Crystal; Symmetry; Method; Result; experimental value
TiSb2; P4/nmm; vdW-DF-cx; average volume per atom 22.2 Å^3/atom; TiSb2 (I4/mcm): volume = 21.42 Å³/atom (293 K, diffraction)
KAg2PSe4; I-42m; CAM-B3LYP+SOC; theoretical band-gap energy 4.19 eV; -